First-principles data

## AsS2 in P-1, (-111) face, top layer AsS, then S, from the bulk band edges
r2SCAN+rVV10 results
VBM depth below vacuum: 5.62 eV

## Sc7Cl12 in R3, (11-20) face, top layer Cl, then Cl and Cl, from the bulk band edges
HSE06 results
VBM depth below vacuum: 4.65 eV

## zinc-blende gallium antimonide in F-43m, (110) face, top layer GaSb, then GaSb, from the bulk band edges
HSE06 results
VBM depth below vacuum: 4.79 eV
expt.: ionisation energy = 4.91 eV ((110) face)

## C5H9CdClN2S3 in P-1, (001) face, top layer H (out of CH2), then H (out of CH), C (out of CH), CH (out of CH2) and 2 H, from the bulk band edges
r2SCAN+rVV10 results
VBM depth below vacuum: 5.12 eV

## Cs3Bi2Br9 in P-3m1, (10-10) surface, ending in CsBr over 2 Br, from the bulk band edges
r2SCAN+rVV10 results
VBM depth below vacuum: 5.98 eV

## Ca3Ti2O7 in I4/mmm, (001) face, top layer CaO, then TiO2, from the bulk band edges
r2SCAN results
VBM depth below vacuum: 4.70 eV

## Ga7Te10 in R32, (01-12) face, top layer 2 Ga, then Te, from the bulk band edges
HSE06 results
VBM depth below vacuum: 5.09 eV

## gallium(II) bromide in Pnna, (101) face, top layer Ga, then Br, from the bulk band edges
r2SCAN+rVV10 results
VBM depth below vacuum: 6.46 eV

## La3CoGaS7 in P63, (10-10) surface, ending in half a plane of Co over S, S, LaS, LaS, GaS, La, S, S, S, S, La, GaS, LaS, LaS, S, S and 2 Co, from the bulk band edges
r2SCAN results
VBM depth below vacuum: 5.44 eV

## LiGaSiO4 in Pna21, (010) surface, ending in Li (out of LiGa) over O, SiO2, O, Ga (out of LiGa) and LiGa, from the bulk band edges
HSE06 results
VBM depth below vacuum: 8.60 eV

## Sc3WO7 in C2221, (110) face, top layer a half-occupied layer of O, then 2 O and O, from the bulk band edges
r2SCAN+U results
VBM depth below vacuum: 6.05 eV

## BaAl2Se4 in Cccm, (001) face, top layer a half-occupied layer of Ba, then Se, from the bulk band edges
HSE06 results
VBM depth below vacuum: 4.74 eV

## CuGaTeSe in I212121, (110) face, top layer CuGaTe2, then CuGaSe2, from the bulk band edges
HSE06 results
VBM depth below vacuum: 5.34 eV

## copper(II) oxide in P42/mmc, (101) face, top layer O, then 2 Cu, from the bulk band edges
HSE06 results
VBM depth below vacuum: 6.39 eV
expt.: CuO (C2/c): ionisation energy = 5.34 eV (photoemission threshold)

## lutetium thiophosphate in P21/c, (010) face, top layer a half-occupied layer of S, then a half-occupied layer of S, Lu, PS, 2 S, PS, Lu, 2 S, 2 S and Lu, from the bulk band edges
r2SCAN+rVV10 results
VBM depth below vacuum: 6.80 eV

## RhSbO4 in I41md, (101) surface, ending in half a plane of Sb over O, from the bulk band edges
HSE06 results
VBM depth below vacuum: 6.37 eV